Formula  Symmetry  Functional  Remark  Result  experimental value
Ti2CS  P63/mmc  B3LYP  -  a-axis lattice constant 3.222 Å; c-axis length 11.284 Å  a = 3.21, c = 11.2 Å (hexagonal)
KCu3S2 (potassium copper sulfide)  C2/m, No. 12  BEEF-vdW  -  a-axis lattice constant 14.817 Å; length of lattice vector b 3.965 Å; c-axis length 8.444 Å; angle β between lattice vectors a and c 113.81 deg  a = 14.773, b = 3.946, c = 8.182 Å (single crystal, X-ray diffraction, on the paper's own axes)
intermetallic Lu5Sn3  P63/mcm, No. 193  DFT-PBEsol  -  a-axis lattice constant 8.653 Å; c-axis length 6.283 Å  -
PtPb  P63/mmc  optB86b-vdW  -  a-axis lattice constant 4.340 Å; c-axis length 5.526 Å  a = 4.25, c = 5.46 Å (NiAs type (B8))
Eu3In2P4 (europium indium phosphide)  Pnnm, No. 58  r2SCAN+rVV10  -  a-axis lattice constant 6.549 Å; length of lattice vector b 15.943 Å; c-axis length 4.272 Å  a = 6.699, b = 16.097, c = 4.271 Å (90 K, diffraction, on the paper's own axes)
CdSb (cadmium antimonide)  Pbca, No. 61  LAK  -  a-axis lattice constant 6.783 Å; length of lattice vector b 8.516 Å; c-axis length 8.880 Å  a = 6.47 Å (300 K, on the paper's own axes)
Bi3(TeO6)(BO3)  P63, No. 173  vdW-DF-cx  -  a-axis lattice constant 8.814 Å; c-axis length 5.781 Å  a = 8.751, c = 5.898 Å (293 K, diffraction)
orthorhombic KCN  Pmmn, No. 59  PBE0  -  a-axis lattice constant 4.233 Å; length of lattice vector b 6.177 Å; c-axis length 5.306 Å  a = 4.187 Å (45 K, time-of-flight neutron powder diffraction, on the paper's own axes)
Cu2CoSnS4  I-42m  BLYP  -  a-axis lattice constant 5.533 Å; c-axis length 10.999 Å  a = 5.396, c = 10.789 Å (X-ray powder diffraction)
cubic GeTe  Fm-3m, No. 225  BLYP  -  a-axis lattice constant 6.203 Å  a = 6.012 Å (diffraction)
Ca2ZnSi2O7  P-421m, No. 113  PBE0  -  a-axis lattice constant 7.831 Å; c-axis length 5.009 Å  a = 7.87, c = 5.01 Å (melilite, 298 K, X-ray diffraction)
CsSmGeSe4  P212121, No. 19  DFT-HSE06  -  a-axis lattice constant 6.836 Å; length of lattice vector b 7.138 Å; c-axis length 18.704 Å  a = 6.707, b = 7.067, c = 18.334 Å (298 K, diffraction, on the paper's own axes)
rhodochrosite (MnCO3)  R-3c, No. 167  revPBE  -  a-axis lattice constant 4.848 Å; c-axis length 16.151 Å  a = 4.777, c = 15.664 Å (calcite type (rhodochrosite), 299 K, X-ray diffraction)
cubic Laves phase ScIr2  -  RPBE  -  a-axis lattice constant 7.443 Å  a = 7.348 Å (diffraction)
calcite-type MgCO3  -  optB86b-vdW  -  a-axis lattice constant 4.662 Å; c-axis length 14.978 Å  a = 4.635, c = 15.019 Å (297 K, diffraction)
galaxite (MnAl2O4)  -  PBE+D3  D3 may have made this false  a-axis lattice constant 8.212 Å  a = 8.26 Å (spinel)